Calculations on hexagonal CsNiF3 (P63/mmc) (treated as non-magnetic) with r²SCAN+rVV10 yield a cell volume per atom of 17 Å³ per atom. Experimentally, CsNiF3 (P63/mmc) has a volume of 17.60 Å³/atom (diffraction). With r²SCAN+rVV10, we obtain for ZrSeTe (P3m1) (biaxially strained by -2.4% in the (0001) plane) a cell volume per atom of 27 Å³ per atom. With revTPSS, we obtain for alpha-USrO4 a cell volume per atom of 14 Å³ per atom. Calculations on Ba3GeTe4 (P4/mmm) with PBEsol yield a cell volume per atom of 38 Å³ per atom. Calculations on CeLu2In3 (P4/mmm) with PET-OMat-S (machine-learned potential) yield a cell volume per atom of 26 Å³ per atom. Calculations on AuCu5Sn2 (Pmm2) with PBEsol yield a cell volume per atom of 15 Å³ per atom. Calculations on PdAgSn6 (R-3) with MACE-MPA-0 (machine-learned potential) yield a cell volume per atom of 25 Å³ per atom. With PBEsol, we obtain for FeBi2PbO6 (R3) (R3 order with 42% unlike pairs) (remark: doubtful: the cells may be in different spin or electronic states, so their differences needn't come from the stated change) a cell volume per atom of 14 Å³ per atom. With r2SCAN, we obtain for Na3InCl6 (R3) (under 2 GPa) a cell volume per atom of 23 Å³ per atom. Calculations on PbMgSSe (R3m) (R3m ordering, 25% unlike pairs) with HSE06 yield a cell volume per atom of 23 Å³ per atom. Calculations on CaInSn (P63/mmc) (under 0.5 GPa) with HISS yield a cell volume per atom of 27 Å³ per atom. With GFN1-xTB (tight binding), we obtain for rock-salt InP (Fm-3m) (+1.6% uniaxial strain along [110]) a cell volume per atom of 20 Å³ per atom. Measurements on unstrained InP (F-43m) find a volume of 25.27 Å³/atom (diffraction). Calculations on Sr2FeTaO6 (P4/mmm) with MACE-MPA-0 (machine-learned potential) yield a cell volume per atom of 13 Å³ per atom. As measured, Sr2FeTaO6 (P21/c) has a volume of 12.57 Å³/atom (diffraction). With mBEEF, we obtain for PdCuGa2 (P4/mmm) a cell volume per atom of 14 Å³ per atom. Calculations on CdHg7Te8 (C2/m) (at 2 GPa) with PET-MAD-S 1.6 (machine-learned potential) yield a cell volume per atom of 27 Å³ per atom. Calculations on SiF4 (C2/c) with rVV10 yield a cell volume per atom of 14 Å³ per atom. Measurements on SiF4 (I-43m) find a volume of 15.83 Å³/atom (diffraction).